Computed values

Calculations on Ta2O5 in Pmmn with RPBE yield a calculated band gap of 2.25 eV. Experimentally, Ta2O5 (phase not stated) has a band gap of 4.0 eV (n-type).
With HSE06, we obtain for CrVO4-III a calculated band gap of 3.12 eV. When CrVO4 (Cmcm) is measured, the optical gap is 2.62 eV (from a Tauc plot for direct transitions, at room temperature, by optical absorption, on a pressed polycrystalline pellet).